Computed values

With GGA-PBEsol, we obtain for CuNiRu (#107) an average volume per atom of 11.8 Å³ per atom.
Calculations on ScBaP (#129) with GGA-PBEsol yield an average volume per atom of 30.4 Å³ per atom.
Calculations on pentalithium gallate (Li5GaO4) (#10) with SevenNet-l3i5 (machine-learned potential) yield an average volume per atom of 8.5 Å³ per atom. Measurements on Li5GaO4 (Pbca) find a volume of 9.60 Å³/atom (diffraction).
Calculations on Ir2SbAsSe2 (#4) with MACE-MPA-0 (machine-learned potential) yield an average volume per atom of 19.3 Å³ per atom.
Calculations on CuPtW (#107) with GGA-PBEsol yield an average volume per atom of 13.9 Å³ per atom.
Calculations on Hf2S (P-3m1) with r²SCAN yield an average volume per atom of 19.3 Å³ per atom.
Calculations on SnZrHfC (#186) with TPSS yield an average volume per atom of 17.6 Å³ per atom.
Calculations on zinc tin nitride (ZnSnN2) (#166) with GGA-PBEsol yield an average volume per atom of 11.1 Å³ per atom.